hybrid DFT (HSE06) run on Al1 Nb3 O6 [P6322], temperature: 300 finished: lattice thermal cond. κ_latt ∥ c (T = 300 K, HSE06, Boltzmann eq.) = 12.63 W/mK
hybrid DFT (HSE06) run on La2 O10 Se3 [C2/c], temperature: 300 finished: lattice thermal cond. κ_latt ∥ c (T = 300 K, HSE06, Boltzmann eq.) = 0.78 W/mK
hybrid DFT (HSE06) run on Ag1 Au1 O4 Pt1 [P2/m], temperature: 300 finished: lattice thermal cond. κ_latt ∥ c (T = 300 K, HSE06, Boltzmann eq.) = 21.78 W/mK
hybrid DFT (HSE06) run on Al2SiO5 [Imm2], temperature: 300 finished: lattice thermal cond. κ_latt ∥ c (T = 300 K, HSE06, Boltzmann eq.) = 26.56 W/mK; vs expt.: Al2SiO5 (sillimanite, Pnma): thermal conductivity 9.09 W/(m K) (polycrystal, 298 K)
hybrid DFT (HSE06) run on 2H-CuAlO2 [P63/mmc], temperature: 300 finished: lattice thermal cond. κ_latt ∥ c (T = 300 K, HSE06, Boltzmann eq.) = 80.97 W/mK; vs expt.: CuAlO2 (delafossite, R-3m): thermal conductivity 3.5 W/(m K) (298 K)
hybrid DFT (HSE06) run on ordered Ba0.5Sr1.5ScGaO5 [P1], temperature: 300 finished: lattice thermal cond. κ_latt ∥ c (T = 300 K, HSE06, Boltzmann eq.) = 2.29 W/mK
hybrid DFT (HSE06) run on Ge1 P1 S1 [Pnma], temperature: 300 finished: lattice thermal cond. κ_latt ∥ c (T = 300 K, HSE06, Boltzmann eq.) = 4.31 W/mK
hybrid DFT (HSE06) run on Be7 N6 Si1 [Pmm2], temperature: 300 finished: lattice thermal cond. κ_latt ∥ c (T = 300 K, HSE06, Boltzmann eq.) = 30.44 W/mK
hybrid DFT (HSE06) run on Ca2 Mo2 O12 Rb3 V1 [C2/c], temperature: 300 finished: lattice thermal cond. κ_latt ∥ c (T = 300 K, HSE06, Boltzmann eq.) = 0.60 W/mK
hybrid DFT (HSE06) run on Be1 Ge4 O9 [Pm], temperature: 300 finished: lattice thermal cond. κ_latt ∥ c (T = 300 K, HSE06, Boltzmann eq.) = 23.41 W/mK
hybrid DFT (HSE06) run on Al1 Lu5 O12 Te1 [C2], temperature: 300 finished: lattice thermal cond. κ_latt ∥ c (T = 300 K, HSE06, Boltzmann eq.) = 8.29 W/mK
hybrid DFT (HSE06) run on Au1 Na1 S1 [C2/m], temperature: 300 finished: lattice thermal cond. κ_latt ∥ c (T = 300 K, HSE06, Boltzmann eq.) = 1.97 W/mK
hybrid DFT (HSE06) run on zinc blende ZnTe, temperature: 300 finished: lattice thermal cond. κ_latt ∥ c (T = 300 K, HSE06, Boltzmann eq.) = 17.35 W/mK, HSE06 gain in phonon thermal conductivity at 300 K on removing isotope scattering = 3.8 %; vs expt.: thermal conductivity 18 W/(m K) (300 K)
hybrid DFT (HSE06) run on Cu1 Ga1 Se2 [P-4m2], temperature: 300 finished: lattice thermal cond. κ_latt ∥ c (T = 300 K, HSE06, Boltzmann eq.) = 6.58 W/mK
hybrid DFT (HSE06) run on Mg6 O8 Si1 [Fm-3m], temperature: 300 finished: lattice thermal cond. κ_latt ∥ c (T = 300 K, HSE06, Boltzmann eq.) = 16.09 W/mK, HSE06 gain in phonon thermal conductivity at 300 K on removing isotope scattering = 3.1 %
hybrid DFT (HSE06) run on Ba1 La3 Lu1 O13 Si3 [P63], temperature: 300 finished: lattice thermal cond. κ_latt ∥ c (T = 300 K, HSE06, Boltzmann eq.) = 2.35 W/mK
hybrid DFT (HSE06) run on Nb3 O6 Y1 [R32], temperature: 300 finished: lattice thermal cond. κ_latt ∥ c (T = 300 K, HSE06, Boltzmann eq.) = 17.06 W/mK
hybrid DFT (HSE06) run on Pb2Sb2O7 [Ima2], temperature: 300 finished: lattice thermal cond. κ_latt ∥ c (T = 300 K, HSE06, Boltzmann eq.) = 1.64 W/mK
hybrid DFT (HSE06) run on NaGa3SnP4 [P3m1], temperature: 300 finished: lattice thermal cond. κ_latt ∥ c (T = 300 K, HSE06, Boltzmann eq.) = 1.34 W/mK
hybrid DFT (HSE06) run on Ca2 O8 Pt3 [R-3m], temperature: 300 finished: lattice thermal cond. κ_latt ∥ c (T = 300 K, HSE06, Boltzmann eq.) = 16.40 W/mK
hybrid DFT (HSE06) run on P1 S1 Si1 [Pbam], temperature: 300 finished: lattice thermal cond. κ_latt ∥ c (T = 300 K, HSE06, Boltzmann eq.) = 29.07 W/mK
hybrid DFT (HSE06) run on thortveitite-type Y2Si2O7, temperature: 300 finished: lattice thermal cond. κ_latt ∥ c (T = 300 K, HSE06, Boltzmann eq.) = 9.69 W/mK; vs expt.: thermal conductivity 5.4 W/(m K) (295 K)
hybrid DFT (HSE06) run on 2H-AlN, temperature: 300 finished: lattice thermal cond. κ_latt ∥ c (T = 300 K, HSE06, Boltzmann eq.) = 312.17 W/mK; vs expt.: thermal conductivity 170 W/(m K) (packaging ceramic)
hybrid DFT (HSE06) run on LiZnP [F-43m], temperature: 300 finished: lattice thermal cond. κ_latt ∥ c (T = 300 K, HSE06, Boltzmann eq.) = 9.18 W/mK